First-principles data

DFT (PBEsol) predicts that a neutral actinium vacancy in AcHLiSb (space group P3m1) (32-atom supercell, elemental reference states) has a formation energy E_f of 6.74 eV.
HSE06 hybrid DFT predicts that Al5CoCu2Ni2 (space group P4mm) has a magnetic moment per atom of 0.12 μB/atom.
r2SCAN meta-GGA gives an arsenic atom occupying a sulfur lattice site in NiRh2S4 (space group I41/amd) (1 out of 16) a lattice constant a of 6.845 Å, a cell length c of 9.690 Å, a ⟨dNN⟩ (dopant site, 4-fold coordination) of 2.375 Å and a change in average atomic volume of 0.530 %.
r2SCAN meta-GGA predicts that a rhenium atom occupying a silicon lattice site (site 2 of 2) in Pd2Si (space group P31m) (1 out of 9) has a substitution energy of 3.79 eV.
r2SCAN meta-GGA gives HfTaVC2 (space group R3m) a density of states within about 0.4 eV of the Fermi energy of 0.437 states/eV per atom.
HSEsol gives an antimony atom occupying a cadmium lattice site in AgCdCuS4Si (space group I-4) (1 out of 4) (remark: doubtful) a net magnetic moment of the simulation cell (spin only) of 0.500 μB and a largest local spin magnetic moment μ_spin of 0.164 μB.
HSE06 hybrid DFT predicts that Cd4S5Zn (100) (space group Imm2) (thickness t = 8.1 Å) has an average nearest-neighbor distance of 2.418 Å, a distance between the top and bottom atomic planes of the slab of 6.615 Å and a minimum distance between any two atoms of 2.272 Å.
HSE06 hybrid DFT gives Al2CuPd (space group P4/mmm) a density of states within about 0.4 eV of the Fermi energy of 0.168 states/eV per atom.
HSE06 hybrid DFT gives Se2TbTl (11-20) (space group R-3m) (thickness t = 6.2 Å) a theoretical band gap Eg of 1.28 eV.
optPBE-vdW predicts that an iodine atom occupying a tellurium lattice site in SnTe2 (space group Pa-3) (1 out of 16) (remark: doubtful: it includes the strain energy of another functional's geometry) has a substitution energy of -0.72 eV.
DFT (PBEsol) gives a neutral bromine vacancy (next to 2 Ge and 1 Pb) in a sheet of Br6Ge2Pb (27-atom supercell) a work function Φ of 4.74 eV.
rev-vdW-DF2 predicts that Ba3Sr (11-20) (space group P-6m2) (thickness t = 4.3 Å) has a density of states within about 0.2 eV of the Fermi energy of 1.836 states/eV per atom.
r2SCAN meta-GGA gives Mg2Sc4Si3Sn (space group Amm2) a density of states within about 0.4 eV of the Fermi energy of 0.366 states/eV per atom and a mixing enthalpy with respect to P4/mbm MgSc2Sn2 and P4/mbm MgSc2Si2 of 25.80 meV atom⁻¹.
r2SCAN meta-GGA predicts that I2Sr (space group Pbca) has a cell volume per atom of 42.7 Å^3/atom. In experiments on it, the volume is 41.18 Å³/atom (diffraction).
r2SCAN-L gives a platinum atom occupying a palladium lattice site (next to 2 Cu, 2 In and 8 Pd) in CuInPd6 (space group P4/mmm) (1 out of 24) a density of states within about 0.4 eV of the Fermi energy of 0.866 states/eV per atom.
HSE06 hybrid DFT gives F6NaRb2Rh (110) (space group Fm-3m) (thickness t = 9.0 Å) an ionization potential of 6.56 eV.
DFT (PBEsol) gives a neutral W-on-Ta antisite in TaW5 (space group C2/m) (36-atom cell) a density of states within about 0.4 eV of the Fermi energy of 0.413 states/eV per atom.
DFT (PBEsol) predicts that CCr2Pd2 (10-11) (space group R-3m) (thickness t = 7.2 Å) (remark: doubtful) has a magnetic moment per atom of 0.20 μB/atom.
HISS predicts that Ga5HfMg2 (100) (space group I4/mmm) (thickness t = 6.0 Å) (remark: doubtful: it includes the strain energy of another functional's geometry) has a surface formation energy of 1.06 J m-2.
SevenNet-l3i5 (machine-learned potential) gives SrMn2Si2 (space group Fmmm) a polycrystalline shear modulus in the Voigt-Reuss-Hill approximation of 48.26 GPa, an E_Hill of 115.0 GPa, a second-order elastic constant C11 of 141.7 GPa, a second-order elastic constant C12 of 31.84 GPa, a second-order elastic constant C13 of 37.03 GPa and a second-order elastic constant C33 of 81.18 GPa.
DFT (PBEsol) predicts that Y7Ni2TeSe (space group Imm2) has a formation energy from the elements of -0.77 eV atom⁻¹.
optPBE-vdW gives CuFePd2 (110) (space group P4/mmm) (thickness t = 5.8 Å) a work function Φ of 4.94 eV.
HSE06 hybrid DFT predicts that Cd4S4SeZn (010) (space group Imm2) (thickness t = 8.1 Å) has an average nearest-neighbor distance of 2.450 Å, a distance between the top and bottom atomic planes of the slab of 6.776 Å and a minimum distance between any two atoms of 2.304 Å.
rev-vdW-DF2 gives LaMgRhSi2 (space group F222) a density of states within about 0.4 eV of the Fermi energy of 0.494 states/eV per atom.